{"formula": "MgHg3Zn2S6", "sg": "P3m1", "xc": "HSE06@PBE", "calculated minimum direct energy gap [eV]": 1.221}
{"formula": "orthorhombic disilver sulfate", "sg": "Fddd", "case": "-3% biaxial strain in the (100) plane, other dimensions held", "xc": "r2SCAN meta-GGA", "nearest-neighbor distance averaged over all atoms [Å]": 1.705, "shortest S nearest-neighbour distance [Å]": 1.477, "distance from sulfur to the furthest atom in its first coordination sphere [Å]": 1.477}
{"formula": "Ba2Hg3Ni7O14", "sg": "C2/m", "xc": "PBE+U", "unit-cell parameter a [Å]": 11.04, "length of lattice vector b [Å]": 6.076, "unit cell dimension c [Å]": 10.21, "conventional unit-cell parameter β [deg]": 91.20}
{"formula": "Hf3ZrO8", "sg": "P-43m", "xc": "GGA-PBEsol", "conduction-band effective mass [m0]": 0.99}
{"formula": "Ba2FeNbO6 (barium ferroniobate)", "sg": "P4/mmm", "case": "-1.6% biaxial strain in the (110) plane", "xc": "GGA-PBE", "mean atomic volume [Å³/atom]": 14}
{"formula": "Al2PAs", "sg": "Pm", "case": "+0.8% uniaxial strain along [010]", "xc": "HSE06@PBE", "calculated energy gap [eV]": 2.0}
{"formula": "WSSe", "sg": "R3m", "expt.": "WSSe (alloy, P63/mmc): optical gap 1.77 eV (1 layer, micro-photoluminescence peak)", "xc": "DFT-LDA", "calculated minimum direct energy gap [eV]": 1.802}
{"formula": "Ba2TiVS6", "sg": "P-3m1", "xc": "GGA-PBEsol", "highest spin magnetic moment among all atomic sites [μ_B]": 0.283}
{"formula": "PtPd2NiSi2", "sg": "P-4m2", "case": "-1.5% biaxial strain in the (100) plane", "xc": "GGA-PBEsol", "unit cell dimension c [Å]": 5.422, "mass density [g/cc]": 10.10, "nearest-neighbor distance averaged over all atoms [Å]": 2.378, "shortest Pd nearest-neighbour distance [Å]": 2.358, "distance from palladium to the furthest atom in its first coordination sphere [Å]": 2.816, "ε_⊥ (normal to the (100) plane) [%]": 1.667}
{"formula": "PbSnSSe", "sg": "R3m", "xc": "WC", "calculated minimum direct energy gap [eV]": 1.231}
{"formula": "LiMgPdSn", "sg": "F-43m", "xc": "MACE-MPA-0 (machine-learned potential)", "isotropic shear modulus μ (Hill approximation) [GPa]": 33.03, "Hill-averaged Young's modulus [GPa]": 85.87, "stiffness matrix element C11 [GPa]": 90.95, "stiffness matrix element C12 [GPa]": 61.85, "stiffness matrix element C44 [GPa]": 56.63, "Poisson's ratio (Hill)": 0.300}
{"formula": "Al3PN4", "sg": "P3m1", "xc": "PET-MAD-S 1.6 (machine-learned potential)", "remark": "without LO-TO splitting", "highest optical phonon frequency at Γ [cm^-1]": 804}
{"formula": "Sc2GaAlO6", "sg": "Cm", "xc": "MACE-MPA-0 (machine-learned potential)", "isotropic shear modulus μ (Hill approximation) [GPa]": 70.07, "Hill-averaged Young's modulus [GPa]": 176.4, "Poisson's ratio (Hill)": 0.259, "longitudinal sound velocity v_l (polycrystalline) [km s⁻¹]": 7.125, "polycrystalline shear wave velocity [km s⁻¹]": 4.065, "Debye temperature from elastic constants [K]": 603.5}
{"formula": "MgZn3Cd2O6", "sg": "Cm", "case": "+2% biaxial strain in the (100) plane", "xc": "GGA-PBE", "distance from cadmium to the furthest atom in its first coordination sphere [Å]": 2.256, "ε_⊥ (normal to the (100) plane) [%]": -2.328}
{"formula": "SrLaFeTiO6", "sg": "F-43m", "case": "-0.75% uniaxial strain along [111]", "xc": "GGA-PBEsol", "unit-cell parameter a [Å]": 7.631, "mass density [g/cc]": 6.372, "nearest-neighbor distance averaged over all atoms [Å]": 2.049, "shortest Sr nearest-neighbour distance [Å]": 2.687, "distance from strontium to the furthest atom in its first coordination sphere [Å]": 2.707, "average lateral strain [%]": 0.215}
{"formula": "Ni2AuInSb", "sg": "P3m1", "xc": "MACE-MPA-0 (machine-learned potential)", "E_form [eV/atom]": -0.2}